Calculated properties

* CaMo4Au2 in R-3m, No. 166: DFT-r2SCAN mean atomic volume 18.9 Å³ per atom
* Cu2PtRuO5 in P2/m, No. 10: DFT-r2SCAN formation energy per atom -0.81 eV per atom
* MgTi2O4 in I41/a, No. 88: r²SCAN+DMFT on the frontier bands at 600 K instantaneous local moment √⟨m_z²⟩ from DMFT for the frontier bands 1 μ_B
* V2SiSe5 in P-1, No. 2: r²SCAN+rVV10 density 4.46 g/cm3, signed distance to the hull of all other phases (positive above) 43 meV per atom, cohesion energy 4.30 eV per atom, total DOS at the Fermi energy 0.11 per eV per atom
* Sc6Ge in P21, no spin: DFT-r2SCAN mean atomic volume 23.2 Å³ per atom
* Hf4Mo3Mn5 in P-6m2, No. 187, double counting: fixed, kelvin: 600: PBEsol+DMFT at 600 K with a fixed double counting, paramagnetic paramagnetic DMFT band gap 0.0 eV, m*/m_band (DMFT) 2.70, linear specific-heat coefficient γ (DMFT, per f.u.) 141.1 mJ/(mol K²), DMFT persistent local moment 1.70 μ_B, DMFT local moment μ_loc (instantaneous) 2.65 μ_B
* AlSiSe3 in P-31m, No. 162: r²SCAN+rVV10 modulus of rigidity 21 GPa, E-modulus 54 GPa
* LaNiInRuO6 in C2, No. 5: r²SCAN+U density 6.04 g/cm3, signed distance to the hull of all other phases (positive above) 139 meV per atom
* ScSi2O6 in P21/m, No. 11: DFT-r2SCAN (remark: the magnetic order is undecided) site magnetic moment (max.) 0.57 μ_B, μ_0M_s 0.05 T, energy by which FM order is favored over the best competing order 0.0 meV per magnetic atom
* Cs2AuBi in Cmcm, No. 63: DFT-HSE06 computed direct gap Eg^dir 0.97 eV
* MgCr3S4 in C2/c: DFT-r2SCAN computed direct gap Eg^dir 0.27 eV
* NaBaTi4VTcO14 in R3: r²SCAN+U formation energy per atom -2.82 eV per atom
* Li2NiMn2AlO8 in P212121, No. 19: PBEsol+DMFT at 600 K, paramagnetic largest DMFT instantaneous on-site magnetic moment (z component) 3.17 μ_B, largest PM-state long-lived site magnetic moment along one axis calculated with DMFT 3.00 μ_B, DMFT band gap in the paramagnetic phase 0.5 eV
* Cs2InBi in Ibca, No. 73: DFT-r2SCAN mean atomic volume 48.7 Å³ per atom
* Zn2HfGeO6 in P21/c, No. 14: DFT-r2SCAN mean atomic volume 12.6 Å³ per atom
* FrBiPo2 in R-3m: r²SCAN+rVV10 density 8.02 g/cm3, signed distance to the hull of all other phases (positive above) -17 meV per atom
* Ti3ZnN in Cmcm, No. 63, (130) surface plane: DFT-r2SCAN surface energy γ 2.05 J/m²
* SrLa2ZnO5 in P4212, No. 90: DFT-r2SCAN mean atomic volume 15.0 Å³ per atom
* Pd8InBi2 in Immm, No. 71: DFT-r2SCAN formation energy per atom -0.33 eV per atom
* K4BeP2 in Fdd2, No. 43: DFT-HSE06 computed electronic band gap 1.81 eV
* Cr3GaC in Pm-3m, No. 221: DFT-r2SCAN formation energy per atom 0.00 eV per atom
* Bi in P6/mmm: r²SCAN+rVV10 mean atomic volume 32.6 Å³ per atom; vs expt.: Bi (R-3m): volume 34.99 Å³/atom (4 K, diffraction)
* LiScO2 in I41/amd, No. 141: DFT-HSE06 formation energy per atom -3.13 eV per atom
* Cd6BeCoCr16S32 in P3m1: DFT-HSE06 mean atomic volume 18.8 Å³ per atom